SCAN run on huebnerite manganese(II) tungstate finished: polycrystalline shear modulus G = 56.1 GPa, effective isotropic Young modulus Y = 149 GPa, Poisson's ratio of a randomly oriented polycrystal = 0.326, C11 = 210 GPa, C12 = 97.0 GPa, C13 = 112 GPa
revPBE+D3 run on zinc-blende AlAs (F-43m) finished: polycrystalline shear modulus G = 40.6 GPa, effective isotropic Young modulus Y = 103 GPa, Poisson's ratio of a randomly oriented polycrystal = 0.274, C11 = 111 GPa, C12 = 58.4 GPa, C13 = 58.4 GPa; vs experiment: shear modulus 44 GPa, Young's modulus 116 GPa, Poisson's ratio 0.3 (zincblende), C11 119 GPa (zincblende, 298 K), C12 57 GPa
r2SCAN run on Ni2SiO4 (Fd-3m) finished: polycrystalline shear modulus G = 108 GPa, effective isotropic Young modulus Y = 279 GPa, Poisson's ratio of a randomly oriented polycrystal = 0.297, C11 = 380 GPa, C12 = 155 GPa, C13 = 155 GPa; vs experiment: shear modulus 106 GPa (spinel, single crystal, 298 K), C11 366 GPa (single crystal, 293 K, Brillouin spectroscopy), C12 155 GPa (single crystal, 293 K, Brillouin spectroscopy); Ni2SiO4 (olivine, Pnma): Poisson's ratio 0.29 (single crystal, 298 K, Hill average of single-crystal constants, Brillouin scattering)
LAK run on rock-salt PbTe (Fm-3m) finished: polycrystalline shear modulus G = 22.6 GPa, effective isotropic Young modulus Y = 56.1 GPa, Poisson's ratio of a randomly oriented polycrystal = 0.242, C11 = 90.3 GPa, C12 = 9.2 GPa, C13 = 9.2 GPa; vs experiment: shear modulus 21.1 GPa (300 K, from measured sound speeds, ultrasonic pulse-echo), Young's modulus 54.1 GPa (rock salt, ultrasonic sound velocity), Poisson's ratio 0.26, C11 107.2 GPa (altaite, 298 K), C12 7 GPa (single crystal, 300 K)
rVV10 run on half-Heusler HfNiSn (F-43m) finished: polycrystalline shear modulus G = 74.0 GPa, effective isotropic Young modulus Y = 185 GPa, Poisson's ratio of a randomly oriented polycrystal = 0.252, C11 = 230 GPa, C12 = 71.5 GPa, C13 = 71.5 GPa; vs experiment: shear modulus 65.9 GPa (half-Heusler, isotropic polycrystal, printed as c44, RUS), Young's modulus 161.1 GPa (half-Heusler, polycrystal, RUS), Poisson's ratio 0.223 (half-Heusler, polycrystal, hot-pressed)
r2SCAN run on rhombohedral elemental bismuth (R3̄m, rhombohedral) finished: polycrystalline shear modulus G = 14.5 GPa, effective isotropic Young modulus Y = 37.3 GPa, Poisson's ratio of a randomly oriented polycrystal = 0.289, C11 = 74.2 GPa, C12 = 24.2 GPa, C13 = 19.5 GPa; vs experiment: shear modulus 12 GPa, Young's modulus 32 GPa (rhombohedral), Poisson's ratio 0.33 (polycrystal, 295 K), C11 63.5 GPa (single crystal, 301 K, adiabatic), C12 24.7 GPa (single crystal, 301 K, adiabatic), C13 24.7 GPa (single crystal, ultrasonic pulse echo)
optB86b-vdW run on hexagonal gallium(III) nitride finished: polycrystalline shear modulus G = 105 GPa, effective isotropic Young modulus Y = 263 GPa, Poisson's ratio of a randomly oriented polycrystal = 0.256, C11 = 333 GPa, C12 = 121 GPa, C13 = 85.5 GPa; vs experiment: shear modulus 121 GPa (hexagonal, Voigt average of measured single-crystal stiffnesses), Young's modulus 294 GPa, Poisson's ratio 0.18 (single crystal, 298 K), C11 390 GPa (wurtzite), C12 145 GPa (single crystal, 300 K), C13 106 GPa (wurtzite)
RPBE run on tetragonal lutetium nickel borocarbide (I4/mmm, tetragonal) finished: polycrystalline shear modulus G = 72.1 GPa, effective isotropic Young modulus Y = 191 GPa, Poisson's ratio of a randomly oriented polycrystal = 0.322, C11 = 263 GPa, C12 = 146 GPa, C13 = 122 GPa; vs experiment: C11 293.9 GPa (77 K, ultrasonic phase method), C12 163.4 GPa (77 K, ultrasonic phase method)